{"compound": "Sc2NbVAl4Sb4", "space_group": "C222", "system": "-1.6% biaxial strain in the (010) plane", "method": "GGA-PBEsol", "a-axis lattice constant [Å]": 8.968, "b-axis length [Å]": 9.445, "unit-cell edge length c [Å]": 5.236, "mass per unit volume [g/cc]": 6.206, "mean distance to the closest neighbouring atom [Å]": 2.779, "smallest first-neighbour distance of aluminum [Å]": 2.778}
{"compound": "perovskite KTaO3", "measured": "a = 3.989 Å (cubic perovskite), density = 7.022 g/cm³ (cubic perovskite, calculated from crystal structure)", "method": "GGA-PBEsol", "a-axis lattice constant [Å]": 3.990, "mass per unit volume [g/cc]": 7.006, "mean distance to the closest neighbouring atom [Å]": 2.160}